First-principles data

MgHfPtZn (F-43m), +1.5% biaxial strain in the (001) plane by optB86b-vdW -> mean atomic volume 17.0 Å³ per atom
V6CuNi (No. 200) by WC -> average DOS within approximately ±0.2 eV of the Fermi level 1.583 states/eV per atom
InGaAl3Sb5 (No. 160) by DFT (LDA) -> ΔHf -0.16 eV atom⁻¹
CaZn2Si2 (P63/mmc) by MS0 (remark: doubtful: it includes the strain energy of another functional's geometry) -> ΔHf 0.02 eV atom⁻¹
Hf2ScMn3Ge3 (No. 38) by PBEsol+DMFT -> largest screened d-shell local moment in the paramagnetic phase 2.653 Bohr magnetons, max. instantaneous d moment 3.077 Bohr magnetons
RhGaBr6 (C2) by rVV10 -> calculated band gap 1.35 eV
In5Ga2As3Bi4 (No. 160), with the lattice vectors of In5Ga2As3Sb4 by vdW-DF3-opt2 -> average DOS within approximately ±0.4 eV of the Fermi level 0.132 states/eV per atom
PdCu (R-3m) by RPA@r2SCAN -> ΔHf -0.13 eV atom⁻¹; vs observed: PdCu (Pm-3m): formation enthalpy -25.3 kJ/mol
Mg2CdZnO4 (R-3m), at 10 GPa by r2SCANh -> calculated band gap 3.53 eV
In2AgSn2 (P3m1) by PET-OMat-S (machine-learned potential) (remark: doubtful: it relaxed to a cell whose proportions differ from the given one's by over 8%; without LO-TO splitting) -> highest phonon wavenumber at q = 0 (without LO–TO splitting) 115 cm⁻¹
gallium niobate (GaNbO4) (No. 12), biaxial ε∥ = +4.5%, (010) plane by rev-vdW-DF2 -> calculated band gap 3.86 eV
SrLaAgSe3 (Cmcm) by DFT-PBEsol -> CBM effective mass 1.09 m_e
CdZn3Te4 (No. 215) by SCAN -> mean atomic volume 29.8 Å³ per atom
Zr3NiO (No. 63), biaxial ε∥ = +0.75%, (010) plane by DFT (r2SCAN) -> lattice parameter a 3.360 Å, unit-cell edge length b 10.88 Å, c-axis length 8.852 Å, calculated density 7.151 g cm⁻³, average nearest-neighbour interatomic distance 2.372 Å, shortest center-to-vertex distance in the O coordination polyhedron 2.292 Å
Mo3TeS2Se3 (No. 8) by r2SCAN+rVV10 -> ΔHf -0.78 eV atom⁻¹
dinickel boride (Ni2B) (No. 194) by DFT (LDA) -> average DOS within approximately ±0.2 eV of the Fermi level 0.618 states/eV per atom
MgHgO2 (No. 194) by DFT (r2SCAN) -> calculated density 7.984 g cm⁻³, average nearest-neighbour interatomic distance 2.025 Å, lattice parameter a 3.196 Å, c-axis length 12.08 Å, Mg-site bond length averaged over the 6 nearest neighbours 2.110 Å
W2Si (No. 164) by BEEF-vdW -> mean atomic volume 15.1 Å³ per atom
Hg6S5Se (No. 156) by B3PW91 (remark: doubtful: the run may have ended in a false, metastable or unconverged electronic or spin state) -> calculated Eg^dir 0.336 eV
Sn6SiO8 (F-43m) by MS0 -> CBM effective mass 0.45 m_e
MgZnO2 (No. 164), uniaxially strained by +0.5% along [0001] by DFT-PBEsol -> energy difference ΔE with respect to the unstrained lattice 0.173 meV atom⁻¹, uniaxial stress σ (positive in tension) 1.380 GPa
BaSrAgBi (F-43m) by PET-OMAD-S (machine-learned potential) -> isotropic shear modulus μ (Hill approximation) 17.41 GPa, aggregate Young's modulus Y (VRH) 44.10 GPa, elastic stiffness constant C11 58.94 GPa, elastic stiffness constant C12 17.81 GPa, elastic stiffness constant C44 15.57 GPa, ν_VRH 0.267
Zn2P2Se5S (P1) by DD-RSH-CAM -> calculated band gap 2.75 eV
BaSrCd2Zn2 (P-3m1) by hybrid DFT (HSE06) -> incompressibility 29 GPa
CdMnTe2 (No. 25) by MACE-MPA-0 (machine-learned potential) (remark: not the ground state; without LO-TO splitting) -> highest phonon wavenumber at q = 0 (without LO–TO splitting) 177 cm⁻¹
niobium disilicide (NbSi2) (No. 63) by r2SCAN+SOC -> mean atomic volume 15.0 Å³ per atom; vs observed: NbSi2 (P6222): volume 14.60 Å³/atom (diffraction)
Sr2CaRuS6 (No. 87) by hybrid DFT (HSE06) -> calculated band gap 1.26 eV
In3AlP2As2 (No. 156), uniaxially strained by -3% along [1-100] by DFT (LDA) -> calculated band gap 0.17 eV
CrTiAs2 (No. 164) by DFT (LDA) (remark: doubtful: it includes the strain energy of another functional's geometry) -> ΔHf -0.50 eV atom⁻¹
NbMoS3Se (No. 156) by r2SCAN+D3(BJ) -> lowest optical phonon frequency at Γ (imaginary shown as negative) 26.57 cm⁻¹
CsKRb2Mg4P4 (No. 107), biaxial ε∥ = -1%, (100) plane by DFT (r2SCAN) (remark: without LO-TO splitting) -> highest phonon wavenumber at q = 0 (without LO–TO splitting) 344 cm⁻¹
Cs2SrZn2Se3S (No. 8) by hybrid DFT (HSE06) -> mean atomic volume 31.1 Å³ per atom